DFT results

compound; space group; case; method; volume per atom [A^3/atom]; measured
CuAgO; Cmme; -; PBEsol; 14.6; -
In2GaAlN4; Cm; +0.75% uniaxial strain along [100]; PET-OMat-S (machine-learned potential); 13.6; -
ScBN2; Pmm2; -; rev-vdW-DF2; 10.2; -
orthorhombic tridymite (silicon(IV) oxide); C222_1; +1.5% biaxial strain in the (001) plane; PBEsol; 15.9; unstrained SiO2 (C2221): volume 15.08 Å³/atom (diffraction)
InCr2Mo4O17; P-3m1; -; PBE+U; 15.5; -
NiCu; P-6m2; -; MACE-MPA-0 (machine-learned potential); 11.4; -
PtCoGeSi; P2_1; -; PET-OMat-S (machine-learned potential); 14.0; -
tetragonal La2CoO4; I4/mmm; -; PBEsol; 13.9; La2CoO4 (Cmce): volume 13.50 Å³/atom (diffraction)
MnCo; Pm-3m; -; MEAM (force field); 11.4; -
HfZrSiTa; Pm; -; PET-MAD-S 1.6 (machine-learned potential); 19.2; -
zinc-blende gallium monophosphide; F-43m; -2% biaxial strain in the (001) plane; GFN1-xTB (tight binding); 22.0; unstrained GaP (F-43m): volume 20.24 Å³/atom (diffraction)
Y2GaScAs4; P3m1; at 3 GPa; PBE; 27.0; -
ZrVN2; P-3m1; -1.5% biaxial strain in the (0001) plane; SevenNet-l3i5 (machine-learned potential); 10.6; -
MoWTa2P4; Pmm2; -; r2SCAN; 15.1; -
Mg4SnSeTe4; R3m; -; PBEsol; 25.9; -
InKP2S7; C2; -2.25% biaxial strain in the (001) plane; PET-OMat-S (machine-learned potential); 26.8; unstrained InKP2S7 (C2): volume 24.74 Å³/atom (diffraction)
Co3Fe5B4; Cm; -1.6% biaxial strain in the (010) plane; MACE-MPA-0 (machine-learned potential); 8.7; -
Mg3Cd5; P3m1; +3% uniaxial strain along [1-100]; PBEsol; 21.3; -
As3Sb; Pm; -1.6% uniaxial strain along [001]; PET-OMat-S (machine-learned potential); 24.4; -
Hg2STe; P3m1; -; Stillinger-Weber (force field); 29.0; -
GaAg2; P-62m; -; PBEsol; 16.3; -
ScAlN2; P3m1; -; optB88-vdW; 12.6; -
Heusler SnCuRh2; -; -; PBEsol; 14.4; volume 14.51 Å³/atom (diffraction)
La2MgS4; Fd-3m; -; PET-OMat-S (machine-learned potential); 28.3; -
hcp Ag; P63/mmc; -; PBEsol; 16.7; volume 17.81 Å³/atom (diffraction)
MoW2S6; P3m1; +3% biaxial strain in the (0001) plane; rVV10; 19.3; -
HfTiNbN3; P3m1; -; SevenNet-l3i5 (machine-learned potential); 10.9; -
Ge3N4; P31c; -; PET-MAD-S 1.6+D3(BJ) (machine-learned potential); 12.3; -
Al2In2HgCdO8; Pm; -1.6% biaxial strain in the (001) plane; PET-OMAD-S (machine-learned potential); 12.1; -
ReMoS3Se; P3m1; -3% biaxial strain in the (0001) plane; PBE+D3(BJ); 16.8; -
Al2Ga2InP5; R3m; -; PET-MAD-S 1.6 (machine-learned potential); 21.4; -
Zr2SrBaO6; Cmcm; +0.8% biaxial strain in the (001) plane; r2SCAN; 14.6; -